Computed values

According to rev-vdW-DF2, SnPtS2Se2 (P-3m1) (remark: doubtful: the gap is so narrow that the bands may be inverted) has a m$_{h}$* (harmonic average over directions) of 0.895 m₀.
At the SCAN level, rhodium monogermanide (RhGe) (Pm-3m) (under +6.75% shear between [110] and [001]) shows an electronic density of states near the Fermi level (within about 0.2 eV) of 1.050 states/eV per atom, a mean Fermi speed of 3.721 10⁵ m/s, a strain energy of 9.127 meV/atom and a shear stress τ of 2.965 GPa.
Experiment gives FePt (P4/mmm) an ordered moment of 2.8 μB (for Fe, by neutron diffraction, on a bulk sample). According to PW91, L10-ordered iron platinum has an electronic density of states near the Fermi level (within about 0.2 eV) of 0.613 states/eV per atom, a mean Fermi speed of 5.302 10⁵ m/s, a spin polarization ratio near the Fermi energy of -29.03 % and a maximum local spin moment of 2.845 μ_B.
According to DFT (LDA), AuCuIn (P3m1) has a calculated band gap of 0.0 eV.
At the WC level, Pb$_{2}$SiC (Cm) (remark: doubtful: it includes the strain energy of another functional's geometry) shows a formation energy per atom of 0.7 eV atom⁻¹.
In the lab, ScAlO3 (perovskite, Pnma) shows a density of 4.28 g/cm³. According to DFT (PBE), scandium orthoaluminate (ScAlO$_{3}$) (R3c) has an a of 5.111 angstrom, a lattice parameter c of 13.32 angstrom, a theoretical density of 3.964 g cm⁻³ and an avg. NN distance r$_{NN}$ of 1.928 angstrom.
At the PBE+D3 level, rhombohedral elemental antimony (R-3m) (biaxial ε$_{∥}$ = +2%, (0001) plane) shows a strain energy of 7.654 meV/atom and an average of the two in-plane principal stresses (tension taken as positive) of 1.917 GPa.
According to PET-OMAD-S (machine-learned potential), HgSiNAs (P3m1) has a mean atomic volume of 18 A^3/atom.
Experimentally, unstrained SrCO3 (strontianite, Pnma) has a density of 3.8 g/cm³ (specific gravity). According to DFT (r2SCAN), calcite-type strontium carbonate (R-3c) (-1.5% uniaxial strain parallel to [1-100]) has an a of 5.170 angstrom, a lattice parameter c of 18.51 angstrom, a theoretical density of 3.397 g cm⁻³, an avg. NN distance r$_{NN}$ of 1.536 angstrom, a shortest center-to-vertex distance in the C coordination polyhedron of 1.292 angstrom and a longest C bond length in the first coordination shell of 1.292 angstrom.
According to DFT (PBEsol), 4H-carborundum (+1% uniaxial strain parallel to [11-20]) has a lowest optical-branch frequency at the BZ center (negative for an imaginary mode) of 187.2 cm^-1.
According to PBE+D3(BJ), SnZnO2 (P4mm) has a calculated minimum direct band gap of 1.796 eV.
At the DFT (PBEsol) level, a free-standing 2D crystal of antimony(III) sulfide (Sb$_{2}$S$_{3}$) (uniaxial strain of +2% in the sheet plane, transverse to the shortest primitive vector) (remark: doubtful: the k-points may have missed a band edge, or a crossing of bands) shows a m$_{h}$* (harmonic average over directions) of 1.942 m₀.